Computed values

D0a NbPt3 was studied in r2SCAN, where its bulk elastic modulus equals 271 GPa.

RbBeB3O6 (P1, #1) was studied in r²SCAN+rVV10, where its bulk elastic modulus equals 36 GPa.

Within r2SCAN, RhSn2 (Fm-3m, #225) is found to have a bulk elastic modulus of 115 GPa.

TbAuSn (P6_3mc, #186) was studied in r2SCAN, where its bulk elastic modulus equals 87 GPa.

Experimentally, BaTiO3 (R3m) has a bulk modulus of 124 GPa (rhombohedral perovskite, 175 K, high-pressure neutron powder diffraction). rhombohedral barium titanium oxide was studied in r2SCAN, where its bulk elastic modulus equals 115 GPa.

Within r2SCAN, VSiO4 (I4_1/amd, #141) is found to have a bulk elastic modulus of 225 GPa.

BaRh2Sn2 (P4/nmm) (no spin) was studied in r2SCAN, where its bulk elastic modulus equals 89 GPa.

BaSrHg2O4 (R-3m) was studied in r2SCAN, where its bulk elastic modulus equals 56 GPa.

Within PBE, WCo3B2 (P6/mmm, #191) is found to have a bulk elastic modulus of 300 GPa.

Within r²SCAN+U, CuFe3O6 (R3, #146) is found to have a bulk elastic modulus of 210 GPa.

Within r²SCAN+rVV10, PtSbI (F-43m, #216) is found to have a bulk elastic modulus of 29 GPa.

Within r2SCAN, EuCo2P2 (I4/mmm, #139) is found to have a bulk elastic modulus of 87 GPa.

sodium hydrogen selenide (P3_112, #151) was studied in r2SCAN, where its bulk elastic modulus equals 16 GPa.

Within r2SCAN, Re2TcRh2 (R3m, #160) is found to have a bulk elastic modulus of 330 GPa.

Sc2ZnGe (Fm-3m) was studied in r2SCAN, where its bulk elastic modulus equals 86 GPa.

Mo2Ni4As3 (Amm2, #38) (ISPIN = 1) was studied in PBE, where its bulk elastic modulus equals 187 GPa.

Hf4Ta2N5 (R-3m, #166) was studied in r2SCAN, where its bulk elastic modulus equals 284 GPa.

LiZr2Sb3 (P-4m2, #115) was studied in r2SCAN, where its bulk elastic modulus equals 81 GPa.

As measured, OsB (P-6m2) has a bulk modulus of 431 GPa (powder). WC-type osmium monoboride was studied in r2SCAN, where its bulk elastic modulus equals 374 GPa.

CsCaRh4As4 (P4/mmm, #123) was studied in r2SCAN, where its bulk elastic modulus equals 62 GPa.

CaAgP (P-62m) was studied in r2SCAN, where its bulk elastic modulus equals 73 GPa.

beta-lithium metaaluminate was studied in r2SCAN, where its bulk elastic modulus equals 100 GPa.

Within r2SCAN, Pd3In2Bi4 (P4/mmm, #123) is found to have a bulk elastic modulus of 51 GPa.

Within r2SCAN, ThVS3 (Pnma, #62) is found to have a bulk elastic modulus of 90 GPa.

ScPtZn (Cmcm, #63) was studied in r2SCAN, where its bulk elastic modulus equals 133 GPa.

NiPt2B2 (P6_3/mmc, #194) was studied in r2SCAN, where its bulk elastic modulus equals 234 GPa.

Ba2VSi2O7I (P4bm, #100) was studied in r²SCAN+U, where its bulk elastic modulus equals 95 GPa.

Within r²SCAN+rVV10, SrYAuTe3 (Cmcm, #63) is found to have a bulk elastic modulus of 44 GPa.

EuPtSn (Pnma, #62) was studied in r2SCAN, where its bulk elastic modulus equals 88 GPa.

Within r2SCAN, YNi2B3 (I4/mmm, #139) is found to have a bulk elastic modulus of 176 GPa.

LuCuGe (P6_3mc, #186) (ISPIN = 1) was studied in r2SCAN, where its bulk elastic modulus equals 105 GPa.

Within PBE, BaB5C (P4mm) is found to have a bulk elastic modulus of 168 GPa.